First-principles data

HSE12+SOC gives Al2SeSBr2 (P-1) (on the lattice of Al2SeSCl2) a calculated smallest direct gap of 4.508 eV. LDA gives rhombohedral Al2As5In5P2 (No. 160) (remark: doubtful: the gap is so narrow that the bands may be crossed or inverted) a calculated smallest direct gap of 0.117 eV. HSE12s gives monoclinic As3PS6 (No. 6) a calculated smallest direct gap of 1.281 eV. B1WC gives rhombohedral As3GaIn3Sb (No. 160) a calculated smallest direct gap of 0.269 eV. HSE06 gives rhombohedral Hg3S4TeZn2 (No. 160) a calculated smallest direct gap of 0.511 eV. HISS+SOC predicts that Cd2SeTe (P3m1) has a calculated smallest direct gap of 0.976 eV. Experiment gives unstrained Al2O3 (corundum, R-3c) a band gap of 9.1 eV (300 K, normal-incidence specular reflectance). r2SCAN gives theta-Al2O3 (-2% (001) biaxial strain) a calculated smallest direct gap of 6.155 eV. HSE06 predicts that CaPdTe (F-43m) has a calculated smallest direct gap of 0.785 eV. In experiments on unstrained SZn (2H, P63mc), the band gap is 3.91 eV (2 K, gap at Gamma). HSE06 predicts that wurtzite SZn (+2.4% strain applied along the [11-20] axis) has a calculated smallest direct gap of 3.212 eV. Measurements on SiC (3C, F-43m) find a smallest direct gap of 6.0 eV (298 K). HSE06 gives SiC (P3m1) a calculated smallest direct gap of 3.860 eV. Measurements on GaS (3-layer polytype, R-3m) find a band gap of 2.55 eV (film, room-temperature photoluminescence). LDA gives rhombohedral GaS (No. 166) (-2% strain applied along the [11-20] axis) a calculated smallest direct gap of 1.776 eV. In the lab, SrTe (Fm-3m) shows a smallest direct gap of 3.6 eV (optical spectroscopy). HSE06 predicts that CsCl-type SrTe has a calculated smallest direct gap of 1.078 eV. rev-vdW-DF2 gives rhombohedral O2SrTl2 (No. 166) (using the CaTl2O2 cell parameters) a calculated smallest direct gap of 1.826 eV. DD-r2SCANH predicts that tetragonal Fr2H3K (No. 139) has a calculated smallest direct gap of 4.478 eV. HSE06 predicts that monoclinic InO4Ta (No. 12) (-0.75% strain applied along the [010] axis) has a calculated smallest direct gap of 5.753 eV, a total energy per atom referenced to zero strain of 0.590 meV per atom and an applied uniaxial stress (σ > 0 for tension) of -1.786 GPa. SCAN gives orthorhombic In2N3Sc (No. 44) a calculated smallest direct gap of 1.456 eV. PBEsol predicts that RbCuO2 (Cmcm) has a calculated smallest direct gap of 1.335 eV. r2SCAN+rVV10 predicts that In2Ga4NP4As (P1) (-1% biaxial strain in the (100) plane) has a calculated smallest direct gap of 0.684 eV. r2SCAN+rVV10 predicts that orthorhombic MgO4Sn3 (No. 38) (applied [010]–[100] shear of +3%) has a calculated smallest direct gap of 2.474 eV. HISS gives monoclinic FLuO3Se (No. 11) a calculated smallest direct gap of 6.305 eV. PBE0 gives orthorhombic AlCd2NO2 (No. 36) a calculated smallest direct gap of 2.677 eV. r2SCAN gives trigonal Ca3Cu2P4Zn2 (No. 164) (-1.5% strain applied along the [0001] axis) a calculated smallest direct gap of 0.538 eV. mBJ predicts that Al2BP2As (P3m1) has a calculated smallest direct gap of 1.894 eV. Experimentally, unstrained InLiSe2 (Pna21) has a band gap of 2.83 eV (300 K, UV-vis-NIR transmission). HSE06 gives tetragonal InLiSe2 (No. 122) (using the LiGaSe2 cell parameters) a calculated smallest direct gap of 2.760 eV. PBEsol predicts that tetragonal CdKO4P (No. 82) has a calculated smallest direct gap of 3.600 eV. revPBE0 gives orthorhombic Hg3MgSe2Te2 (No. 35) a calculated smallest direct gap of 1.355 eV. PBEsol gives orthorhombic Al4As2PSb (No. 25) a calculated smallest direct gap of 0.690 eV. HSE06 predicts that rhombohedral AsB4P2Sb (No. 160) has a calculated smallest direct gap of 2.362 eV. HSE06 gives tetragonal AlCdInTe4 (No. 82) (using the ZnInAlTe4 cell parameters) a calculated smallest direct gap of 2.068 eV. r2SCAN+D3(BJ) predicts that monoclinic O2S2Sb4SeTe (No. 8) (+1% strain applied along the [010] axis) has a calculated smallest direct gap of 1.014 eV. HSE06+D3 gives ZnAsS3 (C2/m) (+0.5% biaxial strain in the (001) plane) a calculated smallest direct gap of 2.908 eV, a total energy per atom referenced to zero strain of 0.328 meV per atom and a mean in-plane stress σ∥ (positive = tensile) of 0.702 GPa. In experiments on NbO4Y (monoclinic fergusonite, C2/c), the band gap is 4.55 eV (powder, UV-vis diffuse reflectance). PBEsol gives monoclinic NbO4Y (No. 13) a calculated smallest direct gap of 3.715 eV.